Computed values

Fe5Co4Pd (P4/mmm)
functional: MACE-MPA-0 (machine-learned potential)
isotropic shear modulus μ (Hill approximation): 81.30 GPa
aggregate Young's modulus Y (VRH): 213.7 GPa
C11: 264.5 GPa
C12: 138.8 GPa
C13: 170.1 GPa
C33: 236.6 GPa

Al2STe2 (Imm2, No. 44)
functional: PET-OMat-S (machine-learned potential)
isotropic shear modulus μ (Hill approximation): 14.41 GPa
aggregate Young's modulus Y (VRH): 34.68 GPa
Poisson's ratio νH in the Hill approximation: 0.203
isotropic aggregate VP: 3.224 km s⁻¹
transverse acoustic velocity vT in polycrystalline form: 1.969 km s⁻¹
Debye temperature from elastic constants: 207.2 K

Cu2CdSiS2Se2 (Fmm2, No. 42)
functional: DFT-r2SCAN
isotropic shear modulus μ (Hill approximation): 28.14 GPa
aggregate Young's modulus Y (VRH): 74.87 GPa
Poisson's ratio νH in the Hill approximation: 0.330
isotropic aggregate VP: 4.755 km s⁻¹
transverse acoustic velocity vT in polycrystalline form: 2.394 km s⁻¹

strontium cadmium tungsten oxide SrCdW2O8 (I-4, No. 82)
functional: PET-MAD-S 1.6 (machine-learned potential)
isotropic shear modulus μ (Hill approximation): 27.63 GPa
aggregate Young's modulus Y (VRH): 75.20 GPa
C11: 143.2 GPa
C12: 73.10 GPa
C13: 63.52 GPa
C33: 126.3 GPa

Hf-Ti-Ni compound HfTiNi (Pnma, No. 62)
functional: DFT-HSE06
isotropic shear modulus μ (Hill approximation): 51.15 GPa
aggregate Young's modulus Y (VRH): 137.4 GPa
Poisson's ratio νH in the Hill approximation: 0.344
isotropic aggregate VP: 4.743 km s⁻¹
transverse acoustic velocity vT in polycrystalline form: 2.316 km s⁻¹
Debye temperature from elastic constants: 304.0 K

magnesium hafnium zirconium antimonide Mg2HfZrSb4 (P2/m, No. 10)
functional: PET-MAD-S 1.6 (machine-learned potential)
isotropic shear modulus μ (Hill approximation): 24.58 GPa
aggregate Young's modulus Y (VRH): 65.25 GPa
Poisson's ratio νH in the Hill approximation: 0.327
isotropic aggregate VP: 3.850 km s⁻¹
transverse acoustic velocity vT in polycrystalline form: 1.952 km s⁻¹
Debye temperature from elastic constants: 220.1 K

WPt2S4Te2 (C2/m, No. 12)
functional: PET-OMat-S (machine-learned potential)
isotropic shear modulus μ (Hill approximation): 18.14 GPa
aggregate Young's modulus Y (VRH): 43.71 GPa
Poisson's ratio νH in the Hill approximation: 0.205
isotropic aggregate VP: 2.584 km s⁻¹
transverse acoustic velocity vT in polycrystalline form: 1.574 km s⁻¹
Debye temperature from elastic constants: 179.1 K

Hf3NbC2N2 (R-3m, No. 166)
functional: PET-OMat-S (machine-learned potential)
isotropic shear modulus μ (Hill approximation): 152.9 GPa
aggregate Young's modulus Y (VRH): 382.5 GPa
C11: 449.5 GPa
C12: 140.2 GPa
C13: 174.2 GPa
C33: 424.9 GPa

CoAgCu5 (R3m)
functional: SevenNet-0 (machine-learned potential)
isotropic shear modulus μ (Hill approximation): 38.21 GPa
aggregate Young's modulus Y (VRH): 104.1 GPa
C11: 197.6 GPa
C12: 113.0 GPa
C13: 76.40 GPa
C33: 206.2 GPa

Ba2CdP2 (Cmc21)
functional: PET-MAD-S 1.6 (machine-learned potential)
isotropic shear modulus μ (Hill approximation): 24.60 GPa
aggregate Young's modulus Y (VRH): 61.74 GPa
Poisson's ratio νH in the Hill approximation: 0.255
isotropic aggregate VP: 3.921 km s⁻¹
transverse acoustic velocity vT in polycrystalline form: 2.249 km s⁻¹
Debye temperature from elastic constants: 237.6 K

ZrPtS3Se (Pm, No. 6)
functional: r²SCAN+rVV10
isotropic shear modulus μ (Hill approximation): 22.58 GPa
aggregate Young's modulus Y (VRH): 56.68 GPa
Poisson's ratio νH in the Hill approximation: 0.255

lithium ytterbium telluride LiYbTe2 (Imma, No. 74)
functional: PET-OMat-S (machine-learned potential)
isotropic shear modulus μ (Hill approximation): 24.12 GPa
aggregate Young's modulus Y (VRH): 59.89 GPa
highest Γ-point phonon frequency of the simulation cell: 226.5 1/cm
energy per atom referenced to the R-3m atomic arrangement: 46.25 meV/atom
Poisson's ratio νH in the Hill approximation: 0.241
isotropic aggregate VP: 3.301 km s⁻¹

Mg2SnSi2O8 (C2/m, No. 12)
functional: SevenNet-0 (machine-learned potential)
isotropic shear modulus μ (Hill approximation): 54.12 GPa
aggregate Young's modulus Y (VRH): 144.8 GPa
Poisson's ratio νH in the Hill approximation: 0.338
isotropic aggregate VP: 7.182 km s⁻¹
transverse acoustic velocity vT in polycrystalline form: 3.550 km s⁻¹
Debye temperature from elastic constants: 542.6 K

cesium silver iridium chloride Cs2AgIrCl6 (Fm-3m, No. 225)
functional: SevenNet-l3i5 (machine-learned potential)
isotropic shear modulus μ (Hill approximation): 9.21 GPa
aggregate Young's modulus Y (VRH): 24.99 GPa
C11: 38.73 GPa
C12: 24.40 GPa
C44: 10.89 GPa
Poisson's ratio νH in the Hill approximation: 0.357

Sb2Te3 (Fdd2, No. 43)
functional: PET-OMat-S (machine-learned potential)
remark: doubtful: it relaxed to a cell whose proportions differ from the given one's by over 8%
isotropic shear modulus μ (Hill approximation): 9.84 GPa
aggregate Young's modulus Y (VRH): 24.60 GPa
Poisson's ratio νH in the Hill approximation: 0.250
isotropic aggregate VP: 2.266 km s⁻¹
transverse acoustic velocity vT in polycrystalline form: 1.308 km s⁻¹
Debye temperature from elastic constants: 130.7 K
experiment: Sb2Te3 (R-3m): shear modulus = 18 GPa (polycrystal, 300 K, resonant ultrasound), Young's modulus = 45 GPa (polycrystal, 300 K, resonant ultrasound), longitudinal speed of sound = 2.95 km/s (polycrystal, 300 K, resonant ultrasound), transverse speed of sound = 1.75 km/s (polycrystal, 300 K, resonant ultrasound); Sb2Te3 (phase not stated): Debye temperature = 160 K (80 K)

Fe-Ir compound Fe5Ir (Cmmm, No. 65)
functional: MACE-MPA-0 (machine-learned potential)
isotropic shear modulus μ (Hill approximation): 84.38 GPa
aggregate Young's modulus Y (VRH): 220.8 GPa
Poisson's ratio νH in the Hill approximation: 0.308
isotropic aggregate VP: 5.411 km s⁻¹
transverse acoustic velocity vT in polycrystalline form: 2.849 km s⁻¹
Debye temperature from elastic constants: 408.1 K